Task: estimate the r2SCAN result for B2 ScCu (Pm3̄m, #221) (using the ScPt cell parameters).
Answer: electron-phonon coupling constant λ 0.532 and electrons' mean free path at 300 K 3.906 nm

Task: estimate the PBEsol result for B2 YAu (Pm3̄m, #221) (remark: doubtful).
Answer: electron-phonon coupling constant λ 0.627 and electrons' mean free path at 300 K 4.464 nm

Q: What does r2SCAN give for B2 TiRu (Pm3̄m, #221) (3 GPa)?
A: The electron-phonon coupling constant λ is 0.129 and the electrons' mean free path at 300 K is 37.74 nm.

Q: What does PBEsol give for fluorite-type platinum dialuminide (4.5 GPa) (remark: doubtful)?
A: The electron-phonon coupling constant λ is 0.399.

As measured, Cu (Fm-3m) at ambient pressure has an electron–phonon coupling constant of 0.08 (femtosecond pump-probe reflectivity).
Q: What does PBEsol give for cubic copper (Fm3̄m, #225) (1.5 GPa)?
A: The electron-phonon coupling constant λ is 0.116 and the electrons' mean free path at 300 K is 41.12 nm.

Experimentally, Pt (Fm-3m) has an electron–phonon coupling constant of 0.6 (empirical, from tunnelling, Tc and specific heat).
Q: What does PBEsol give for face-centered cubic platinum?
A: The electron-phonon coupling constant λ is 0.544 and the electrons' mean free path at 300 K is 5.826 nm.

As measured, YB6 (hexaboride, Pm-3m) at ambient pressure has an electron–phonon coupling constant of 0.9 (single crystal, tunnelling, tunneling spectroscopy).
Task: estimate the PBEsol result for cubic yttrium hexaboride (Pm3̄m, #221) (2.5 GPa) (remark: doubtful).
Answer: electron-phonon coupling constant λ 1.650 and electrons' mean free path at 300 K 2.390 nm

When InTe (Fm-3m) at ambient pressure is measured, the electron–phonon coupling constant is 0.78 (polycrystal, by McMillan's formula, McMillan equation from Tc and calorimetric Debye temperature).
Task: estimate the PBEsol result for rock-salt indium(II) telluride (4 GPa).
Answer: electron-phonon coupling constant λ 0.497 and electrons' mean free path at 300 K 9.286 nm